Computed values

r²SCAN run on hexagonal MgAu2Ga in P6_3/mmc, #194 finished: mean atomic volume = 18.1 Å^3/atom [experiment: volume = 17.91 Å³/atom (297 K, diffraction)]
HSE06 run on orthorhombic In4B4P2Sb5As in Fmm2, #42 (remark: doubtful: it includes the strain energy of another functional's geometry) finished: mixing enthalpy with respect to P-4m2 In2B2PSb3 and P-4m2 In2B2PAs3 = 0.374 meV/atom
HSE06 run on LiBaPO4 in Cc finished: cell parameter a = 5.134 angstrom, lattice parameter b = 8.875 angstrom, c lattice constant = 8.681 angstrom
WC run on tetragonal Ba2Zn7Al in P-4m2, #115, gold atom occupying a zinc lattice site (Au_Zn) (site 4 of 5), doped with 14.3% gold finished: DOS near EF (about ±0.4 eV) = 0.600 states/eV per atom
HSE06 run on monoclinic Ba2ZnSi2O7 in C2/c, #15, hydrogen atom occupying an oxygen lattice site (H_O) (site 4 of 4), 1 of 14 replaced finished: cell parameter a = 8.591 angstrom, lattice parameter b = 10.79 angstrom, c lattice constant = 8.395 angstrom, mean distance between the dopant and the closest atom = 1.505 angstrom, lattice volume change on a per-atom basis = 2.455 %
r²SCAN run on LaRhSb2 in P4/nmm, (101) surface, 12.0 Å film finished: DOS near EF (about ±0.2 eV) = 0.549 states/eV per atom
r²SCAN+rVV10 run on NbV4Mn5 in P4/mmm, (101) surface, 11.3 Å film (remark: doubtful: it includes the strain energy of another functional's geometry) finished: surface formation energy = 3.90 J m⁻²
r²SCAN run on tetragonal MgYGe in I4/mmm, #139, aluminum atom occupying a germanium lattice site (Al_Ge), 1 of 10 replaced finished: cell parameter a = 4.192 angstrom, c lattice constant = 15.31 angstrom, mean dopant–neighbour distance over the 9 closest atoms = 3.001 angstrom, lattice volume change on a per-atom basis = 0.833 %
r²SCAN run on tetragonal Fe4CoPdNi2(100) surface in I4mm, #107, slab thickness = 3.6 Å finished: net magnetization = 2.06 Bohr magnetons per atom
SevenNet-l3i5 (machine-learned potential) run on tetragonal Y4CSn2(100) surface in I4/mmm, #139, slab thickness = 7.1 Å finished: surface formation energy = 0.87 J m⁻²
LDA run on Sc3SiSe2 in Immm, (100) surface, 7.6 Å film finished: DOS near EF (about ±0.2 eV) = 0.534 states/eV per atom
PBEsol run on orthorhombic Mg2ZnNiO4 in Cmmm, #65 (remark: not the ground state; doubtful: the gap is so narrow that the bands may be inverted) finished: harmonic average of the effective mass of holes over crystal directions = 0.884 m_0